DFT results

cubic double perovskite barium yttrium niobate, +0.5% uniaxial strain parallel to [111] / DFT (PBEsol) (remark: without LO-TO splitting) / highest zone-center phonon frequency 803 cm-1; vs experiment: unstrained Ba2YNbO6 (Fm-3m): highest zone-centre phonon 806 cm⁻¹ (powder, Raman)
SrAgTeCl (P4/nmm, tetragonal) / PET-OMat-S (machine-learned potential) (remark: without LO-TO splitting) / highest zone-center phonon frequency 220 cm-1
GaAl4Sb2As3 (I-4m2, tetragonal) / SG4 (remark: without LO-TO splitting) / highest zone-center phonon frequency 361 cm-1
Rb2HCl (P4/mmm, tetragonal) / DFT-LDA (remark: without LO-TO splitting) / highest zone-center phonon frequency 415 cm-1
Ge6STe5 (C2/m, monoclinic) / MACE-MPA-0 (machine-learned potential) (remark: without LO-TO splitting) / highest zone-center phonon frequency 186 cm-1
Li2BaSnO4 (I-42m, tetragonal) / rigid-ion Morse (force field) (remark: without LO-TO splitting) / highest zone-center phonon frequency 688 cm-1
K5BiO5 (C2/m, monoclinic) / MACE-MPA-0 (machine-learned potential) (remark: without LO-TO splitting) / highest zone-center phonon frequency 477 cm-1
NaScRuH6 (F-43m, cubic) / DFT (PBEsol) (remark: without LO-TO splitting) / highest zone-center phonon frequency 1876 cm-1
In5N3As2 (R3m) / MACE-MPA-0 (machine-learned potential) (remark: without LO-TO splitting) / highest zone-center phonon frequency 522 cm-1
Ca3Ag3SbP2 (P-6, hexagonal), with the lattice vectors of Ca3Ag3AsP2 / PET-MAD-S 1.6 (machine-learned potential) (remark: without LO-TO splitting) / highest zone-center phonon frequency 263 cm-1
NiAuAgSn2 (P3m1, trigonal) / DFT (PBEsol) (remark: without LO-TO splitting) / highest zone-center phonon frequency 190 cm-1
Mg2Ta3O8 (C2/m, monoclinic) / MACE-MPA-0 (machine-learned potential) (remark: without LO-TO splitting) / highest zone-center phonon frequency 679 cm-1